| crystal | space group | system | theory | result | experimental value |
|---|---|---|---|---|---|
| SnGe5N8 | I-4 | - | DFT-PBE | electron effective mass 0.16 electron masses | - |
| ZrTi3O8 | P-4m2 | +1.5% uniaxial strain along [110] | GW (G0W0 from PBE) | computed smallest direct gap 3.774 eV | - |
| MgZnF4 | Cmmm | -0.75% biaxial strain in the (001) plane | PBE+D4 | energy relative to the unstrained cell 0.619 meV/atom; mean in-plane stress, positive in tension -1.146 GPa | - |
| rocksalt ScN | Fm-3m | -3.6% uniaxial strain along [110], other dimensions held | DFT-PBEsol | density of states within about 0.2 eV of the Fermi level 0.034 states/eV per atom; energy relative to the unstrained cell 21.12 meV/atom; uniaxial stress, positive in tension -17.48 GPa | - |
| HfZrO4 | Pc | - | DFT-PBEsol | computed smallest direct gap 4.146 eV | - |
| Ga2AsBi | P-4m2 | -0.75% biaxial strain in the (110) plane | DFT-PBE | strain normal to the (110) plane 0.636 % | - |
| AgLaNb2O7 | I-4m2 | at 7.5 GPa | DFT-PBE | computed band gap 0.38 eV | - |
| Sr2RuNbO6 | I4/m | -0.75% biaxial strain in the (001) plane | DFT-PBE | magnetic moment 0.09 μB per atom | - |
| Na3Li3Sb2 | P3m1 | - | RPBE | formation energy -0.49 eV per atom | - |
| WMoN2 | P3m1 | +2.25% uniaxial strain along [0001] | DFT-PBEsol | density of states within about 0.2 eV of the Fermi level 0.662 states/eV per atom; energy relative to the unstrained cell 8.540 meV/atom; uniaxial stress, positive in tension 10.79 GPa | - |
| KCuO | P63/mmc | - | SevenNet-0 (machine-learned potential) | volume 16.7 Å³ per atom | KCuO (I-4m2): volume = 19.82 Å³/atom (diffraction) |
| VGe3 | Pm-3n | -1.5% uniaxial strain along [111] | CHGNet 0.3.0 (machine-learned potential) | energy relative to the unstrained cell -11.78 meV/atom; uniaxial stress, positive in tension 6.031 GPa | - |
| ScTlS2 | P63/mmc | -1% biaxial strain in the (10-10) plane | DFT-HSE06 | computed smallest direct gap 2.545 eV | - |
| AlB3N4 | Imm2 | at 2 GPa | GFN1-xTB (tight binding) | electron effective mass 0.86 electron masses | - |
| RuAu4 | R-3m | - | DFT-r2SCAN | magnetic moment 0.31 μB per atom | - |
| MgHgI4 | P-4m2 | +1.5% biaxial strain in the (001) plane | DFT (LDA) | computed smallest direct gap 1.522 eV | - |